r²SCAN run on LaMn2Si2 (lanthanum manganese silicide) [I4/mmm] finished: mean ε2 of the transitions between bands from 800 to 2500 nm = 18.6, mean absorption of a small sphere in water from 700 to 1350 nm = 4.2 μm² per μm³, mean absorption of a small sphere in water from 400 to 700 nm = 12.6 μm² per μm³
r2SCAN, for one domain at 0 K run on ZnGaPS [R3m] finished: size of the longitudinal piezoelectric coefficient d along c = 0.0 pC/N
r2SCAN+rVV10 run on Al2Te2Se [Imm2] finished: shear modulus = 19 GPa, Young's modulus = 47 GPa
HSE06 run on MgGaAlS4 (magnesium gallium aluminum sulfide) [I-4] finished: calculated band gap = 4.2 eV
HSE06 run on Al2Te2O5(TeO3)2 [P1] finished: volume = 19 Å³/atom
r²SCAN run on kesterite Cu2ZnSiTe4, temperature: 300, grain: 50 finished: lattice thermal conductivity in its best direction at 300 K by the Boltzmann equation in r2SCAN = 7.84 W/(m K), mean lattice thermal conductivity with one isotope of each element at 300 K by the Boltzmann equation in r2SCAN = 7.98 W/(m K), share of the heat-carrying phonons' scattering that is by four-phonon collisions at 300 K by the Boltzmann equation in r2SCAN = 13.7 %, free path beyond which half of the heat is carried at 300 K by the Boltzmann equation in r2SCAN = 127.7 nm, lattice thermal conductivity along a at 300 K by the Boltzmann equation in r2SCAN = 7.84 W/(m K), lattice thermal conductivity along b at 300 K by the Boltzmann equation in r2SCAN = 7.84 W/(m K)
r²SCAN run on O3-NaScO2 [R-3m] finished: lattice thermal conductivity along a at 300 K by the Boltzmann equation in r2SCAN = 15.40 W/(m K), lattice thermal conductivity along b at 300 K by the Boltzmann equation in r2SCAN = 15.40 W/(m K), lattice thermal conductivity along c at 300 K by the Boltzmann equation in r2SCAN = 6.93 W/(m K), free path beyond which half of the heat is carried at 300 K by the Boltzmann equation in r2SCAN = 15.7 nm, mean lattice thermal conductivity with one isotope of each element at 300 K by the Boltzmann equation in r2SCAN = 12.58 W/(m K), share of the heat-carrying phonons' scattering that is by four-phonon collisions at 300 K by the Boltzmann equation in r2SCAN = 8.7 %
r2SCAN+rVV10 run on Dy4MgS7 (dysprosium magnesium sulfide) [C2/m] finished: shear modulus = 38 GPa, Young's modulus = 98 GPa
HSE06 run on Y3GaO6 [R-3] finished: calculated least direct gap = 6.09 eV; vs experimental value: Y3GaO6 (Cmc21): band gap = 5.49 eV (powder, UV-visible absorption)
phonons at Γ and the response to a field (r2SCAN) run on Cu2ZnSiSe2S2 [P1], temperature: 300, bands: hse06, carriers: holes, doping: 19 finished: static permittivity, as AMSET was given it = 9.7, polar phonon's effective energy = 34 meV
r²SCAN run on AgHg2AlTe4 (silver mercury aluminum telluride) [I-42m] finished: density = 6.57 g/cm³, energy above competing phases = 3 meV/atom, cohesive energy = 2.37 eV/atom
r²SCAN run on intermetallic RbAg3In2 [Cmcm] finished: bulk modulus = 40 GPa